DFT results

[optB88-vdW] monoclinic TiPt₇ (space group C2/m), Ta on the Ti site, 1 in 4 (remark: doubtful: it includes the strain energy of another functional's geometry): substitution energy = 0.49 eV
[r2SCAN+D3(BJ)] tetragonal Ti₃Te₂ (space group I4/mmm): lattice constant a = 3.502 Å, lattice constant c = 17.58 Å
[DFT-LDA] rhombohedral K₃ScCl₆ (space group R3̄), Ti on the Sc site, 1 in 4: net spin moment of the cell = 1 μB, largest spin moment on one atom = 0.898 μB
[r2SCAN meta-GGA] monoclinic Cu₁₁Ga₃ (space group Pm): lattice constant a = 4.449 Å, lattice constant b = 4.200 Å, lattice constant c = 9.269 Å
[PBEsol+DMFT] Zr3S4Se2 (space group P-3m1), V substituting for Zr (next to 6 S), 16.7% V: largest lasting moment of a d shell in the paramagnet = 1.459 μB, largest instantaneous moment of a d shell = 2.153 μB
[vdW-DF3-opt1] tetragonal tricalcium aluminate (space group I4/mmm): hole mass (harmonic mean over directions) = 1.026 m_e
[r2SCAN meta-GGA] orthorhombic chromium disilicide(010) surface (space group Fddd), 9.5 Å film: net moment = 0.27 μB/atom
[vdW-DF3-opt2] cubic Ca₃GeN (space group Pm3̄m), neutral N vacancy, 35-atom cell, from the pure elements (remark: doubtful: it includes the strain energy of another functional's geometry): defect formation energy = 1.63 eV
[PET-OMat-S (machine-learned potential)] CuBi, Sb on the Bi site (11-fold site) in a sheet, 1 in 16: substitution energy = 0.05 eV
[r2SCAN meta-GGA] BaH2Cu3V2O10 (space group C2/m) (remark: not the ground state): lattice constant a = 10.16 Å, lattice constant b = 5.936 Å, lattice constant c = 7.875 Å; vs experiment: a = 10.273, b = 5.907, c = 7.721 Å (powder X-ray diffraction, on the paper's own axes)
[r2SCAN meta-GGA] orthorhombic Ba₂Ca₂Bi₂S (space group Fmmm) (remark: doubtful): hole mass (harmonic mean over directions) = 0.246 m_e
[DFT (PBEsol)] orthorhombic MoRh₂ (space group Cmcm), neutral Rh vacancy (next to 6 Mo and 6 Rh), 36-atom cell: density of states within about 0.4 eV of the Fermi level = 0.793 states/eV per atom